Calculated properties

Formula	Space group	System	Functional	Volume [Å³/atom]	expt.
RhCu2	I4/mmm	-	PBE	13	-
Ga2AlAs3	Imm2	-	GFN1-xTB (tight binding)	23	-
cinnabar mercury telluride	-	-	LDA+SOC	28	HgTe (F-43m): volume 33.70 Å³/atom (diffraction)
BaCuF4	Cmc21	-2% axial strain in the [001] direction	PBEsol	14	unstrained BaCuF4 (Cmc21): volume 14.46 Å³/atom (diffraction)
Mg3S2Te	P3m1	-	SevenNet-0 (machine-learned potential)	27	-
In3GaSe3S	P3m1	-	PBE+D3(BJ)	27	-
Al2TaNbO8	Pnc2	(100) biaxial strain, ε = +1.5%	MACE-MPA-0 (machine-learned potential)	11	-
Pd2InSb	Pmn21	-	PET-OMAD-S (machine-learned potential)	19	-
lanthanum lutetium oxide	P21/m	-	MACE-MPA-0 (machine-learned potential)	15	-
SrCuNiAs2	I-4m2	(110) biaxial strain, ε = +1.5%	PBE	19	-
MgCdSn2O4	P3m1	-	PET-OMat-S (machine-learned potential)	18	-
Al3AsSb2	P3m1	+1.5% axial strain in the [11-20] direction	PET-OMat-S (machine-learned potential)	28	-